Simulation summary

Q: What does r²SCAN+rVV10 give for Hf2PtNiGe2 (P-4m2, tetragonal)?
A: The electron band mass is 0.67 m_e.

Q: What does DFT (PBEsol) give for Rb3Ge3Br2ClI6 (Cm, monoclinic) ((001)-plane biaxial strain: -1.5%)?
A: The electron band mass is 0.14 m_e.

Q: What does r2SCAN meta-GGA give for Mg2TiGeO6 (R3) (at 20 GPa)?
A: The electron band mass is 1.84 m_e.

Q: What does DFT (PBEsol) give for BaSrW2O8 (I-4) (remark: doubtful)?
A: The electron band mass is 1.92 m_e.

Q: What does DFT (PBEsol) give for Na4GeO3 (Cc, monoclinic)?
A: The electron band mass is 1.67 m_e.

Q: What does DFT (PBEsol) give for Sc2GaAl3N6 (Cm)?
A: The electron band mass is 0.29 m_e.

Q: What does r2SCAN meta-GGA give for lonsdaleite Si (uniaxial ε_[0001] = +2.4%, ε_⊥ = 0)?
A: The electron band mass is 0.27 m_e.
Experiment gives unstrained Si (Fd-3m) an electron mass of 0.26 mₑ (a conductivity mass).

Q: What does rev-vdW-DF2 give for HgBr (I4/mmm, tetragonal) (+2.25% [110]/[001] shear strain)?
A: The electron band mass is 0.32 m_e.

Task: estimate the r²SCAN+D3(BJ) result for GaB3N3P (P3m1, trigonal) (remark: doubtful).
Answer: electron band mass 0.43 m_e

Task: estimate the revPBE+D3 result for GeSi2N4 (Pm, monoclinic) (at 10 GPa).
Answer: electron band mass 0.54 m_e

Task: estimate the GFN1-xTB (tight binding) result for a two-dimensional crystal of WSSe (+3.2% equibiaxial in-plane strain).
Answer: electron band mass 0.39 m_e

Task: estimate the DFT-LDA result for ordered KSnAs0.5Sb0.5 (P3m1, trigonal) (uniaxial ε_[1-100] = +2%, ε_⊥ = 0) (remark: doubtful: the gap is so narrow that the bands may be inverted).
Answer: electron band mass 0.24 m_e